Computed values

| compound | space group | system | method | remark | computed direct gap Eg,dir [eV] | measured |
|---|---|---|---|---|---|---|
| La4Y2O9 | C2/m | - | LAK | - | 4.522 | - |
| CdMgSn2O6 | R3 | +2.4% biaxial strain parallel to (11-20), zero out-of-plane strain | HSE06 | - | 2.970 | - |
| Ga3AlO6 | Cm | under 2 GPa pressure | PBE | - | 2.683 | Al0.5Ga1.5O3 (alloy, monoclinic beta, C2/m): band gap = 5.15 eV (film, XPS energy loss onset) |
| Cs3AgS | P6_3/mmc | - | HSE06@PBE | - | 2.388 | - |
| B20 RuGe | P2_13 | - | HSE06@PBE | doubtful: the step to a band edge, which was taken from another method's bands, may not hold here | 0.306 | band gap = 0.15 eV (B20 cubic, ceramic, electrical resistivity) |
| lonsdaleite Si | - | - | AM05 | - | 0.992 | Si (phase not stated): smallest direct gap = 3.4 eV (4 K) |
| Zr2GeSiO8 | I-4 | - | PBEsol | - | 4.223 | - |
| H4PF | P6_3mc | - | HSE06@PBE | - | 7.421 | - |
| ScGa3N4 | P-6m2 | at 3 GPa | LDA | - | 1.338 | - |
| Li2GaAlO4 | C2/m | +3% biaxial strain parallel to (010), zero out-of-plane strain | HSE06@PBE | - | 6.265 | - |
| MoSeTe | P-6m2 | -1.5% equibiaxial strain in (0001) | PBE | - | 0.837 | - |
| ScInN2 | R-3m | +3% biaxial strain parallel to (11-20), zero out-of-plane strain | PBE | - | 2.001 | - |
| Cs2SnPbCl3Br3 | Pm | under 3 GPa pressure | HSE06@PBE | - | 1.546 | - |
| Cu2InAlO4 | P-3m1 | +2.4% [1-100] uniaxial strain | HSE03 | - | 2.886 | - |
| cubic Li2S | - | +2% equibiaxial strain in (001) | HSE06@PBE | - | 5.174 | - |
| NaLi5P2 | P3m1 | +2% biaxial strain in the (0001) plane | mBJ | - | 2.878 | - |